DFT results

Sr₇Si₂₁N₃₂ (Pm) | G0W0 with spin-orbit coupling | calculated bandgap: 3.7 eV
YMg₂SbN₄ (P2/c) | r2SCAN+rVV10 | E_form: -0.9 eV/atom
HfZr₂Al₁₂C₁₂ (P3m1) | HSE06 | calculated bandgap: 0.0 eV
Lu₂Pd(103) surface (I4/mmm) | r2SCAN+rVV10 | workfunction: 3.5 eV
BiInO₂(OH)₂ (Cm) | HSE06 | calculated bandgap: 2.8 eV
NiTi(BO₃)₂ (R-3) | r2SCANh | largest site-resolved magnetic moment: 1.72 μ_B | net magnetization: 0.00 T | energy change from FM to the most stable non-FM ordering: -2 meV per magnetic atom
HgIn₁₄Ge₆S₂₈ (P1) | r2SCANh | volume: 24 Å³/atom
ZnInO(PO₄) (C2/c) | HSE06 | calculated direct band gap: 4.80 eV
La₄O₄Se₃ (Amm2) | HSE06 | E_form: -3.0 eV/atom
NaSrSb (P-62m) | r2SCAN | calculated bandgap: 1.4 eV
CsTi₂₈B₃₂O₈N₈ (P3m1) | r2SCAN+rVV10 | calculated bandgap: 0.0 eV
Li₁₄Zn₁₂N₁₃(12-2) surface (P1) | r2SCAN | surface energy: 0.9 J/m2
RuB (I4₁md) | r2SCAN | bulk elastic modulus: 319 GPa [experiment: RuB (P-6m2): bulk modulus 261 GPa (powder)]
Ba8Lu3HfTa4O24 (Pm-3m) | r2SCAN | bulk elastic modulus: 163 GPa
CsZnScTe₃(152) surface (Cmcm) | r2SCAN | surface energy: 0.3 J/m2
Cs₃GdF₆(100) surface (Ia-3) | r2SCAN+rVV10 (remark: perhaps lowered by a distortion) | surface energy: 0.3 J/m2
La4ThO5Te3 (P4/nmm) | r2SCAN | E_form: -3.2 eV/atom
Al₃₉AsP₄₀ (Cm) | an optimally tuned hybrid with spin-orbit coupling | calculated bandgap: 2.2 eV
ordered BaZr₀.₇₅Ti₀.₂₅S₃ (P2₁/c) | r2SCAN+rVV10 | E_form: -2.1 eV/atom
L12 Ni₃Pt(111) surface (Pm-3m), slab: large | r2SCAN | r²SCAN adsorption energy of O: 0.13 eV
Al₂Cr₃O₁₂ (R-3) | r2SCAN | shear elastic modulus: 33 GPa | elastic modulus (E): 74 GPa
Ga2AlN3 (Imm2), (100) surface | r2SCAN | surface energy: 2.2 J/m2
Ba2Ti9Sb9 (Cm) | r2SCAN+rVV10 | E_form: -0.7 eV/atom
ZrSiS (P4/nmm) | r2SCAN | volume: 17 Å³/atom [experiment: volume 16.86 Å³/atom (diffraction)]
MoGa₂ (Fddd) | PBE0 | calculated bandgap: 0.0 eV
NbSi(010) surface (Cmcm), slab: large | r2SCAN | r²SCAN adsorption energy of F: -1.21 eV
CsLuSc₂Zr₂N₆(0001) surface (P-3m1) | r2SCAN | r2SCAN Ead(H₂O): -1.24 eV
Th₂TaVN₆(100) surface (P2₁/c) | r2SCAN | surface energy: 1.4 J/m2
HgAu7TcSb7F48 (P1) | r2SCAN+rVV10 | E_form: -2.0 eV/atom
Na₄Nb₂S₁₁ (C2) | r2SCAN | density: 2.27 g/cm^3 | E_compound − E_competing phases: 61 meV atom⁻¹ | E_coh: 3.85 eV/atom
KBa₂PCl₂ (P6₃/mmc) | r2SCAN | net magnetic moment μ: 0.0 μB/atom
KIn6SbAs4Te2 (P-4m2), (001) surface | r2SCAN | valence band maximum below the vacuum level: 2.7 eV